DFT results

compound & symmetry & case & method & remark & highest Γ-point phonon frequency [cm⁻¹] & measured \\
\hline
tetragonal AlCo2Ti & P4/mmm & uniaxially strained by -2.4% along [001] & SevenNet-0 (machine-learned potential) & without LO-TO splitting & 348 & - \\
indium mononitride (InN) & - & ε_biax = +1.5% in the (0001) plane & GFN1-xTB (tight binding) & without LO-TO splitting & 423 & InN (F-43m): highest zone-centre phonon 457 cm⁻¹ (film, Raman scattering) \\
TiSi & Cmmm & - & PBE & without LO-TO splitting & 351 & - \\
trigonal AlYN2 & P3m1 & - & PBEsol & without LO-TO splitting & 705 & - \\
trigonal PbSiC2 & P3m1 & constrained to the SnSiC2 lattice & r2SCAN & without LO-TO splitting & 890 & - \\
trigonal NbTa2C3 & P-3m1 & - & MACE-MPA-0 (machine-learned potential) & without LO-TO splitting & 627 & - \\
beta-GaS & P63/mmc & +1% biaxial strain in the (0001) plane & PBE+D3(BJ) & without LO-TO splitting & 362 & unstrained GaS (layered hexagonal, P63/mmc): highest zone-centre phonon 359 cm⁻¹ (Raman spectroscopy) \\
tetragonal Ti2SrPbO6 & P4mm & - & PBE & without LO-TO splitting & 773 & - \\
tetragonal Pd2CaP2 & I4/mmm & ε_biax = +3% in the (001) plane & PBEsol & without LO-TO splitting & 433 & - \\
tetragonal Sc2LuLaO6 & I-42m & - & MACE-MPA-0 (machine-learned potential) & without LO-TO splitting & 760 & - \\
tetragonal Ni3Co3Fe2 & P-4m2 & - & SevenNet-0 (machine-learned potential) & without LO-TO splitting & 249 & - \\
Al8Se5S3 & P3m1 & - & PET-OMat-S+D3(BJ) (machine-learned potential) & without LO-TO splitting & 469 & - \\
rhombohedral CdPb3S4 & R-3m & - & PET-MAD-S 1.6 (machine-learned potential) & without LO-TO splitting & 248 & - \\
trigonal Al6N5As & P3m1 & - & PET-OMat-S (machine-learned potential) & without LO-TO splitting & 811 & - \\
rhombohedral elemental bismuth & - & - & BLYP & doubtful: it relaxed to a cell whose proportions differ from the given one's by over 8%; without LO-TO splitting & 112 & highest zone-centre phonon 98 cm⁻¹ (rhombohedral (A7), Raman) \\
zinc-blende GaP & F-43m & +2.4% biaxial strain in the (001) plane, other dimensions held & PBE & without LO-TO splitting & 324 & unstrained GaP (zinc blende, F-43m): highest zone-centre phonon 367 cm⁻¹ (Raman spectroscopy) \\
hexagonal ordered Mg0.5Zn0.5 & P-6m2 & - & PBE+D4 & without LO-TO splitting & 258 & - \\
rhombohedral NbLi2SbSe6 & R-3 & - & PET-OMAD-S (machine-learned potential) & without LO-TO splitting & 324 & - \\
In2GaPSb2 & I-4m2 & +2% uniaxial strain along [001] & PET-OMAD-S (machine-learned potential) & without LO-TO splitting & 282 & - \\
ordered In0.5Ga0.5Se & - & sheet & PET-OMat-S (machine-learned potential) & without LO-TO splitting & 253 & - \\
hexagonal ordered Ge0.75Si0.25 & P-6m2 & uniaxially strained by +3% along [0001] & LDA & without LO-TO splitting & 389 & - \\
Ca3HgO4 & P4/mmm & - & PBEsol & without LO-TO splitting & 473 & - \\
GaSb & P63mc & on the lattice of InSb & r2SCAN & without LO-TO splitting & 173 & GaSb (F-43m): highest zone-centre phonon 226 cm⁻¹ (by Raman scattering, on a bulk sample) \\
B2 MgSc & Pm-3m & +1% uniaxial strain along [110] & PET-MAD-S 1.6 (machine-learned potential) & without LO-TO splitting & 276 & - \\